DFT results

When a nanosheet of orthorhombic GeSe (1L) is calculated with LDA, the valence band maximum below the vacuum level is 5.0 eV. In experiments on GeSe (orthorhombic (GeS-type, Pnma)), the ionisation energy is 5.47 eV (photoemission).